DFT results

[r2SCAN meta-GGA] intermetallic BaNi3 (space group R-3m, no. 166): cell volume per atom = 19.2 Å³/atom
[SG4] Sn6STe5 (space group P-3m1), at 1 GPa: cell volume per atom = 28.7 Å³/atom
[r2SCAN meta-GGA] sodium bismuth titanium oxide (NaBiTi2O6) (space group Imm2, no. 44) (remark: doubtful): conduction-band effective mass = 0.94 m₀
[r2SCAN meta-GGA] ordered Hg0.2Zn0.8S0.2Te0.8 (space group R3m, no. 160), +0.5% axial strain in the [1-100] direction: cell volume per atom = 28.0 Å³/atom
[BLYP] LiSiNO (space group Pmmn, no. 59): heat of formation = -1.65 eV/atom
[MACE-MPA-0 (machine-learned potential)] intermetallic Sr2Pd3 (space group Immm, no. 71): heat of formation = -0.61 eV/atom
[DFT-LDA] SiRu2O6 (space group P-31m): magnetic moment per atom = 0.00 μ_B/atom
[HSE06 hybrid DFT] ordered Cd0.25Hg0.25Zn0.5Te (space group Cm, no. 8), +2% axial strain in the [100] direction: lowest zone-centre optic mode frequency (negative when imaginary) = 29.10 cm^-1
[PET-OMat-S (machine-learned potential)] YScAl6 (space group P-6m2): cell volume per atom = 18.6 Å³/atom
[DFT (PBEsol)] intermetallic TaCr2 (space group Fd-3m, no. 227), -1% axial strain in the [111] direction: cell volume per atom = 13.4 Å³/atom [observed: unstrained TaCr2 (P63/mmc): volume = 14.11 Å³/atom (diffraction)]
[r2SCAN+D3(BJ)] P (space group P2/m), +1% uniaxial strain along [010], other dimensions held: E_strain = 1.272 meV per atom, stress along the uniaxial loading direction (positive for tension) = 2.052 GPa
[r2SCAN meta-GGA] Al2CO (space group P-4m2, no. 115), under biaxial strain of +1.5% in the (001) plane: E_strain = 3.738 meV per atom, average in-plane stress (tensile positive) = 3.600 GPa
[HSE06 hybrid DFT] barium aluminum bismuth antimonide (Ba2Al6BiSb) (space group Amm2, no. 38): density of states within about 0.2 eV of the Fermi energy = 0.310 states/eV per atom
[r2SCAN meta-GGA] Bi4O4TeS (space group Cmmm, no. 65): heat of formation = -0.98 eV/atom
[PET-OMat-S (machine-learned potential)] lithium strontium antimonide (Li4SrSb2) (space group R-3m, no. 166): cell volume per atom = 23.3 Å³/atom
[HSE06 hybrid DFT] intermetallic V5Pd (space group Cmmm, no. 65), -1.5% axial strain in the [001] direction: lowest zone-centre optic mode frequency (negative when imaginary) = 148.9 cm^-1
[MACE-MPA-0 (machine-learned potential)] intermetallic V2TaSn (space group Cmcm, no. 63): bulk modulus = 160 GPa
[HSE06 hybrid DFT] La2AgCu (space group P4/mmm): heat of formation = -0.21 eV/atom
[HSE06 hybrid DFT] intermetallic FePb (space group P6/mmm, no. 191): heat of formation = 0.22 eV/atom
[DFT (PBEsol)] NiAs-type SnCu (space group P63/mmc, no. 194), under biaxial strain of +1% in the (0001) plane: density of states within about 0.2 eV of the Fermi energy = 0.330 states/eV per atom, average band velocity magnitude at E_F = 11.64 10⁵ m/s, E_strain = 2.148 meV per atom, average in-plane stress (tensile positive) = 1.754 GPa
[PET-OMat-S (machine-learned potential)] cesium silver carbide (CsAgC2) (space group P4/mmm, no. 123): heat of formation = 0.29 eV/atom
[r2SCAN meta-GGA] HfTiZrNi4Sb4 (space group I-4): cell volume per atom = 19.4 Å³/atom
[DFT (PBEsol)] Hf2TiNi (space group P4mm): electrical resistivity at 300 K = 55.7 uOhm cm
[HSEsol] In3Al3P5Bi (space group Cm, no. 8): cell volume per atom = 24.1 Å³/atom